Computed values

Task: estimate the LDA result for a sheet of GeSb2Te4 [R3m] (1 layer) (remark: doubtful).
Answer: electron affinity 5.03 eV

Task: estimate the r²SCAN result for chalcopyrite copper aluminum sulfide(110) [I-42d] (t_film = 5.6 Å).
Answer: electron affinity 4.51 eV

Q: What does PBEsol+D3 give for Cd₆Se₅S [P31m]?
A: The formation energy is -0.56 eV/atom.

Q: What does GGA-PBEsol give for a bromine-on-tellurium substitution in PdTeSe [P3m1] (1 of 9 replaced)?
A: The lattice constant a is 3.896 Å, the lattice constant c is 4.876 Å, the mean distance from the doped site to its 3 nearest neighbours is 2.630 Å and the change in volume per atom is -0.056 %.

Task: estimate the SevenNet-l3i5 (machine-learned potential) result for Mg₂Zn₂Si₄P₃N₅ [P1].
Answer: formation energy -0.66 eV/atom

Q: What does GGA-PBE give for a zinc-on-cobalt substitution in CaF2-type cobalt disilicide (1 of 8 replaced)?
A: The density of states within about 0.4 eV of the Fermi level is 0.246 states/eV per atom.

Q: What does WC give for a 2D sheet of 2H-tungsten telluride (2 monolayers)?
A: The theoretical band gap is 1.01 eV.
When WTe2 (Pmn21) is measured, the band gap is 0.07 eV (nanostructure, 1 layer, micro-focus laser ARPES at 30-40 K).

Task: estimate the rVV10 result for a 2D sheet of MnCrAl₂O₄Cl₄ [Fmm2] (1 layer thick).
Answer: largest spin moment on one atom 3.234 μB

Task: estimate the RPBE result for a neutral Te vacancy in a sheet of Hf3S2Se2Te2 (27-atom cell, from the pure elements) (remark: doubtful: it includes the strain energy of another functional's geometry).
Answer: formation energy 2.13 eV

Q: What does PBE+D3(BJ) give for an iodine-on-sulfur substitution in NbWSSe₃ [P3m1] (1 of 4 replaced)?
A: The density of states within about 0.4 eV of the Fermi level is 0.358 states/eV per atom.

Q: What does r²SCAN give for a nitrogen-on-oxygen substitution (site 3 of 6) in ordered Al₁.₅Ga₀.₅O₃ [Cm] (1 of 24 replaced)?
A: The theoretical widest gap near the Fermi level is 3.137 eV and the theoretical gap between filled and empty levels is 1.337 eV.
Experiment gives Al1.5Ga0.5O3 (alloy, R-3c) a band gap of 7.88 eV (film, XPS energy-loss onset).

Task: estimate the GGA-PBE result for Te substituting for As in InAlPAs [P3m1] (1 in 9).
Answer: lattice constant a 4.127 Å, lattice constant c 6.852 Å, mean distance from the doped site to its 4 nearest neighbours 2.803 Å and change in volume per atom 1.589 %